Calculated properties

formula; space group; case; measured; theory; remark; result
Mg2Sb2Yb; P-3m1, No. 164; (0001)-plane biaxial strain: -0.75%; unstrained Mg2Sb2Yb (P-3m1): volume = 28.24 Å³/atom (diffraction); DFT-PBEsol; -; volume 27.2 Å³ per atom
AgAuPd2; C2/m, No. 12; at a pressure of 15 GPa; -; vdW-DF-cx; -; volume 14.7 Å³ per atom
MgCo3O4; Cm; -; -; SevenNet-0 (machine-learned potential); without LO-TO splitting; highest zone-center phonon 493 cm⁻¹
TiW6; Fmmm, No. 69; -; -; AM05; doubtful: it includes the strain energy of another functional's geometry; formation energy -0.03 eV per atom
1T-NbSe2; P-3m1, No. 164; -1.5% equibiaxial strain in (0001), other strain components zero; -; r²SCAN+rVV10; -; "density of states within about 0.2 eV of the Fermi level 0.543 states/eV per atom; mean Fermi velocity 5.039 10⁵ m/s; energy relative to the unstrained cell 5.482 meV/atom; mean in-plane stress, positive in tension -2.534 GPa"
AgCd2AlTe4; Amm2; -; -; MACE-MPA-0 (machine-learned potential); -; volume 34.4 Å³ per atom
Cs3RbLi2In2I12; R3m; -; -; rev-vdW-DF2; -; calculated band gap 1.02 eV
YScInN3; I4mm; +2% biaxial strain in the (100) plane; -; DFT (r2SCAN); -; "hole mass (harmonic mean over directions) 0.397 m_e; energy relative to the unstrained cell 11.96 meV/atom; mean in-plane stress, positive in tension 7.117 GPa"
CdO3Si; R32, No. 155; at the lattice parameters of ZnSiO3; unstrained CdO3Si (P21/c): band gap = 5.1 eV (powder, 10 K, synchrotron UV-VUV luminescence excitation edge); HSE06@PBE; -; calculated smallest direct gap 4.842 eV
AsBrK2Li2; R3m, No. 160; -; -; PET-OMAD-S+D3(BJ) (machine-learned potential); -; volume 30.3 Å³ per atom
BrNZr; -; ultrathin sheet, at the lattice parameters of ZrNCl; -; HSE06@PBE; -; calculated smallest direct gap 3.360 eV
Al3CdPd2; Fmm2, No. 42; -; -; DFT-PBEsol; -; volume 16.7 Å³ per atom
Pb6SSe2Te3; C2/m; -; -; DFT-PBE; doubtful; hole mass (harmonic mean over directions) 0.134 m_e
cubic double perovskite Ba2NbO6Y; -; -; volume = 14.99 Å³/atom (diffraction); SevenNet-0 (machine-learned potential); -; volume 15.7 Å³ per atom
Ag12SbSn3; Pmm2, No. 25; -; -; PW91; -; density of states within about 0.4 eV of the Fermi level 0.251 states/eV per atom
As2GaIn4Sb3; Cm, No. 8; -; -; PET-OMat-S+D3(BJ) (machine-learned potential); -; "shear modulus (Hill average) 22.44 GPa; Young's modulus (Hill average) 58.14 GPa; Poisson's ratio (Hill average) 0.295; Vickers hardness (empirical estimate) 3.389 GPa; longitudinal speed of sound in a polycrystal 3.721 km/s; transverse speed of sound in a polycrystal 2.005 km/s"
CsK4; C2/m; -; -; DFT (LDA); -; lowest optical phonon at the zone centre (negative if imaginary) 20.12 cm⁻¹
Al2Ga2NP3; Pm, No. 6; -; -; GFN1-xTB (tight binding); -; volume 19.3 Å³ per atom
K5Cl4I; P4/mmm; -; -; PET-OMAD-S (machine-learned potential); -; formation energy -1.78 eV per atom
SeSnTe; -; ultrathin sheet; -; rSCAN; doubtful; work function 5.62 eV
GeSi; Cm, No. 8; at a pressure of 0.5 GPa; -; GFN1-xTB (tight binding); -; lowest optical phonon at the zone centre (negative if imaginary) 75.75 cm⁻¹
Br2P2PtZr; Pm, No. 6; -; -; DFT (LDA); doubtful; density of states within about 0.2 eV of the Fermi level 0.471 states/eV per atom
Cd4S3Se; P3m1; -; -; PET-OMAD-S (machine-learned potential); -; volume 25.6 Å³ per atom
BrClK2; C2/m, No. 12; +6.75% shear deformation between [100] and [010]; -; DFT-PBEsol; without LO-TO splitting; highest zone-center phonon 166 cm⁻¹